Formula & Symmetry & Functional & Volume in the random-phase approximation [A^3/atom] & experiment \\
\hline
Na2TaH6 & P-62m & the RPA on the volume (on PBEsol's orbitals) & 9.23 & - \\
vuagnatite (CaAlSiO$_{4}$(OH)) & - & the RPA on the volume (on r2SCAN's orbitals) & 9.52 & volume = 9.51 Å³/atom (diffraction) \\
Si(PO$_{4}$)(OH) & P2$_{1}$/c, no. 14 & the RPA on the volume (on r2SCAN's orbitals) & 8.81 & - \\
Ta3BeB3 & Imm2 & the RPA on the volume (on r2SCAN's orbitals) & 10.56 & - \\
RbSbF$_{6}$ & R-3, no. 148 & the RPA on the volume (on r2SCAN's orbitals) & 15.89 & - \\
Heusler AgAuZn$_{2}$ & - & the RPA on the volume (on r2SCAN's orbitals) & 15.55 & volume = 15.60 Å³/atom (diffraction) \\
Li$_{4}$SrP$_{3}$ & P4/mmm, no. 123 & the RPA on the volume (on r2SCAN's orbitals) & 17.60 & - \\
CrB-type SrSi & Cmcm, no. 63 & the RPA on the volume (on r2SCAN's orbitals) & 27.20 & volume = 27.64 Å³/atom (diffraction) \\